{"compound": "EuHgPb", "space_group": "P63mc", "method": "MACE-MPA-0 (machine-learned potential)", "volume [Å³ per atom]": 30.3}
{"compound": "intermetallic Ba4Mg4AlGa3", "space_group": "I4mm", "method": "PBEsol", "volume [Å³ per atom]": 29.6}
{"compound": "indium silver antimonide In2AgSb", "space_group": "P4/mmm", "method": "PBEsol", "volume [Å³ per atom]": 23.5}
{"compound": "intermetallic LaIr2In2", "space_group": "I4/mmm", "method": "rev-vdW-DF2", "volume [Å³ per atom]": 22.5}
{"compound": "CClF3", "space_group": "Cmc21", "system": "pressurized to 1.5 GPa", "method": "rVV10", "remark": "doubtful: two programs disagree under rVV10", "volume [Å³ per atom]": 14.0}
{"compound": "B2 ZnLu", "method": "r2SCAN", "volume [Å³ per atom]": 20.8, "expt.": "volume 21.27 Å³/atom (diffraction)"}
{"compound": "intermetallic V2Cr3", "space_group": "I4/mmm", "method": "r2SCAN-L", "volume [Å³ per atom]": 12.0}
{"compound": "Ag2Sr2SeTeF2", "space_group": "P4mm", "method": "PBEsol", "volume [Å³ per atom]": 20.6}
{"compound": "uranium iron germanide UFe2Ge2", "space_group": "I4/mmm", "method": "r2SCAN", "remark": "doubtful", "volume [Å³ per atom]": 16.9}
{"compound": "intermetallic Ca2PdAu3In2", "space_group": "P3m1", "system": "pressurized to 1 GPa", "method": "PBEsol", "volume [Å³ per atom]": 20.9}
{"compound": "silver cadmium tin telluride Ag2CdSnTe4", "space_group": "I-42m", "method": "r2SCAN", "volume [Å³ per atom]": 33.9}
{"compound": "yttrium uranium oxide Y6UO12", "space_group": "R-3", "method": "PBEsol+U", "volume [Å³ per atom]": 13.8}
{"compound": "KCdCO3H", "space_group": "P-6m2", "method": "PBEsol", "volume [Å³ per atom]": 13.3}
{"compound": "Al3In4P5As2", "space_group": "R3m", "system": "pressurized to 2 GPa", "method": "HSE06", "volume [Å³ per atom]": 23.4}
{"compound": "intermetallic Au3Cu2", "space_group": "R-3m", "method": "EAM (force field)", "volume [Å³ per atom]": 15.2}
{"compound": "W2Nb4Si3Ge", "space_group": "Amm2", "method": "PET-MAD-S 1.6 (machine-learned potential)", "volume [Å³ per atom]": 15.4}
{"compound": "niobium gallium silicide Nb2GaSi", "space_group": "P63/mmc", "method": "PBEsol", "volume [Å³ per atom]": 17.3}
{"compound": "ordered Sn0.4Si0.2Ge0.4", "space_group": "R3m", "system": "+2.4% (0001) biaxial strain", "method": "r2SCAN", "volume [Å³ per atom]": 28.0}
{"compound": "intermetallic CoPd4In3", "space_group": "P2/m", "system": "+1.6% (001) biaxial strain", "method": "r2SCAN", "volume [Å³ per atom]": 16.7}
{"compound": "niobium molybdenum silicide Nb4MoSi3", "space_group": "I4/mcm", "method": "r2SCAN", "volume [Å³ per atom]": 15.6}
{"compound": "nickel silver sulfide Ni2AgS4", "space_group": "Fd-3m", "method": "r2SCAN", "volume [Å³ per atom]": 16.9}
{"compound": "francium sodium lithium sulfide Fr2NaLiS2", "space_group": "P-4m2", "method": "PET-MAD-S 1.6 (machine-learned potential)", "volume [Å³ per atom]": 30.0}
{"compound": "isoferroplatinum (Pt3Fe)", "method": "r2SCAN", "remark": "not the ground state", "volume [Å³ per atom]": 14.7, "expt.": "volume 14.42 Å³/atom (diffraction)"}
{"compound": "indium sulfide In3S4", "space_group": "Fd-3m", "system": "+1% (001) biaxial strain", "method": "r2SCAN", "volume [Å³ per atom]": 24.2, "expt.": "unstrained In3S4 (Fd-3m): volume 22.02 Å³/atom (diffraction)"}
{"compound": "HfRu2Cu", "space_group": "P4/mmm", "system": "at 8 GPa", "method": "PET-OMat-S (machine-learned potential)", "volume [Å³ per atom]": 14.3}
{"compound": "GeBi2Sb2Te7", "space_group": "P3m1", "method": "r2SCAN+rVV10", "volume [Å³ per atom]": 32.7}
{"compound": "In4BN4As", "space_group": "R3m", "system": "pressurized to 1 GPa", "method": "r2SCAN", "volume [Å³ per atom]": 15.8}
{"compound": "intermetallic NbRu3", "space_group": "I4/mmm", "method": "r2SCAN+rVV10", "volume [Å³ per atom]": 14.5}
{"compound": "SrIr2Si2", "space_group": "I4/mmm", "method": "vdW-DF-C09", "volume [Å³ per atom]": 17.5}
{"compound": "Y6IrS12", "space_group": "R-3", "method": "r2SCAN", "volume [Å³ per atom]": 23.0}
{"compound": "ZnTi2N MAX phase", "system": "-1% (0001) biaxial strain", "method": "BEEF-vdW", "volume [Å³ per atom]": 13.2}
{"compound": "Sb", "space_group": "P4/mmm", "method": "MS1", "volume [Å³ per atom]": 29.0, "expt.": "Sb (R-3m): volume 29.99 Å³/atom (78 K, diffraction)"}